DFT results

compound, symmetry, case, observed, method, remark, result
KAgSe, No. 129, "Cd substituting for Ag (CdAg), 1 in 8", -, r2SCAN meta-GGA, -, calculated maximum bandgap in the neighbourhood of the Fermi energy 0.861 eV; calculated occupied-unoccupied gap 0.000 eV
RbScIn2Cl6, R3, -, -, HSE06 hybrid DFT, -, calculated maximum bandgap in the neighbourhood of the Fermi energy 3.875 eV; calculated occupied-unoccupied gap 3.875 eV
Cu2ZnSiSe2Te2, No. 5, -, -, r2SCAN meta-GGA, -, calculated maximum bandgap in the neighbourhood of the Fermi energy 0.720 eV; calculated occupied-unoccupied gap 0.720 eV
Sc2GaAl3N6, P4mm, "In substituting for Al (site 3 of 3), 1 in 12", -, HSE12+SOC, -, calculated maximum bandgap in the neighbourhood of the Fermi energy 2.310 eV; calculated occupied-unoccupied gap 2.310 eV
Mg2Al3GaO8, No. 8, "neutral vacant Al site (VAl) (4-fold site), 56-atom cell", -, DD-PBE0, -, calculated maximum bandgap in the neighbourhood of the Fermi energy 4.020 eV; calculated occupied-unoccupied gap 3.071 eV; total spin moment ms of the cell 3 Bohr magnetons; maximum local spin moment 0.730 Bohr magnetons
Zn8S4Se3Te, No. 25, -, -, DD-RSH-CAM, -, calculated maximum bandgap in the neighbourhood of the Fermi energy 2.303 eV; calculated occupied-unoccupied gap 2.303 eV
wolframite-type ScNbO4, P2/c, "Er substituting for Nb, 1 in 4", "undoped ScNbO4 (monoclinic wolframite-type, P2/c): band gap = 4.8 eV (powder, UV-vis diffuse reflectance)", DD-RSH-CAM, doubtful, calculated maximum bandgap in the neighbourhood of the Fermi energy 4.465 eV
Hf3SnO8, No. 3, -, -, HSE06 hybrid DFT, -, calculated maximum bandgap in the neighbourhood of the Fermi energy 5.516 eV; calculated occupied-unoccupied gap 5.516 eV
Cs4RhO4, No. 12, -, -, HSE12, -, calculated maximum bandgap in the neighbourhood of the Fermi energy 2.962 eV; calculated occupied-unoccupied gap 2.962 eV; maximum local spin moment 1.743 Bohr magnetons
Ba3As2P, P-62m, -, -, HSE06 hybrid DFT, -, calculated maximum bandgap in the neighbourhood of the Fermi energy 0.975 eV; calculated occupied-unoccupied gap 0.975 eV
InGaAl2Sb4, I-4, -, -, HSE06 hybrid DFT, "doubtful: the step to a band edge, which was taken from another method's bands, may not hold here", calculated maximum bandgap in the neighbourhood of the Fermi energy 1.289 eV; calculated occupied-unoccupied gap 1.289 eV
In2Te3, -, "Al substituting for In (AlIn) (site 1 of 2) in a sheet, 1 in 14", -, HSE12, -, calculated maximum bandgap in the neighbourhood of the Fermi energy 1.754 eV; calculated occupied-unoccupied gap 1.754 eV